DFT results

Ga4B2As3Sb3 (space group P3m1), +0.5% biaxial strain parallel to (0001) by PBEsol => min. optical phonon freq. at Γ (imag. as negative) 31.19 cm^-1
In2Al3Sb5 (space group Imm2) by r2SCAN => density 4.835 g/cm3, average distance from each atom to its closest neighbor 2.704 angstrom, lattice constant a 4.471 angstrom, b-axis length 22.34 angstrom, unit-cell parameter c 6.323 angstrom, mean bond length between the Sb site and its 4 nearest neighbours 2.739 angstrom
aluminum monoxycarbide (space group P-4m2) by TM => formation energy -1.3 eV per atom
Pt5Pd3B4 (space group Cm) by PBEsol => formation energy -0.3 eV per atom
perovskite potassium zinc fluoride by LDA => average volume per atom 12 A^3/atom [experiment: volume = 13.29 Å³/atom (diffraction)]
Ti3SiC (space group Pm-3m) by PBEsol+DMFT => maximum long-time d-shell magnetic moment in the paramagnetic phase 0.188 Bohr magnetons, maximum short-time (τ = 0) d-shell moment 1.610 Bohr magnetons, QP mass enhancement 1.194
LT-zirconium molybdate, uniaxially strained by +2% along [010] by r²SCAN+D3(BJ)-ATM => calculated direct band gap 3.821 eV
NiPtF6 (space group R-3) by HSEsol => maximum spin magnetic moment on a single atom 1.787 Bohr magnetons
PdSr2Ge (space group Amm2) by PBEsol => average volume per atom 28 A^3/atom
Cd2ICl3 (space group Cm) by PET-OMat-S (machine-learned potential) (remark: doubtful: it includes the strain energy of another functional's geometry) => formation energy -1.1 eV per atom
Mn (space group R-3m), -1% biaxial strain in the (0001) plane by HSE06 (remark: without LO-TO splitting) => highest phonon wavenumber at q = 0 (without LO–TO splitting) 282 cm^-1
Zn3Cd4S6Se (space group R3m), +0.5% biaxial strain parallel to (0001) by HSE06 => calculated electronic band gap 1.7 eV
CGe5Si2 (space group P3m1) by SCAN => electronic density of states near the Fermi level (within about 0.2 eV) 0.071 states/eV per atom
Sc3InYN5 (space group Imm2) by PET-OMAD-S (machine-learned potential) => min. optical phonon freq. at Γ (imag. as negative) 103.7 cm^-1
Hg2SeTe (space group P3m1), uniaxial ε_[1-100] = +2.25%, ε⊥ = 0 by PBEsol => min. optical phonon freq. at Γ (imag. as negative) 18.12 cm^-1
Y2LaF3At6 (space group Cm) by HSE06+D3(BJ) => bulk modulus B0 34 GPa
wurtzite magnesium selenide, uniaxially strained by +2.25% along [1-100] by r2SCAN (remark: without LO-TO splitting) => highest phonon wavenumber at q = 0 (without LO–TO splitting) 296 cm^-1
CdPb2HgSTe3 (space group Pm) by PBEsol => directionally averaged hole effective mass (harmonic mean) 0.323 m0, maximum phonon frequency at Γ (simulation cell) 259.0 cm^-1
Cu5ZnAl2 (space group Cmmm), on the lattice of Ni5ZnAl2 by r2SCAN => electron-phonon resistivity at 300 K 3 μΩ-cm
Ga3In2P2As3 (space group Imm2) by PET-MAD-S 1.6 (machine-learned potential) => min. optical phonon freq. at Γ (imag. as negative) 51.19 cm^-1
AlInMgSe4 (space group I-4) by PBEsol => formation energy -0.8 eV per atom
In4Cu2Ni (space group R-3m), +3% biaxial strain parallel to (0001) by PET-MAD-S 1.6 (machine-learned potential) => total energy per atom referenced to zero strain 9.729 meV per atom, average in-plane normal stress (+ tensile, − compressive) 2.635 GPa
Pt2FeV (space group P4/mmm) by PBEsol (remark: doubtful) => formation energy -0.4 eV per atom
In3GaAs3Sb (space group R3m) by PBEsol => elastic stiffness c44 24.00 GPa, VRH Poisson's ratio 0.285, empirically estimated Vickers hardness 4.130 GPa, longitudinal acoustic velocity (polycrystalline average) 4.037 km/s, polycrystalline transverse sound velocity 2.213 km/s, Debye temperature ΘD from the average sound velocity 241.2 K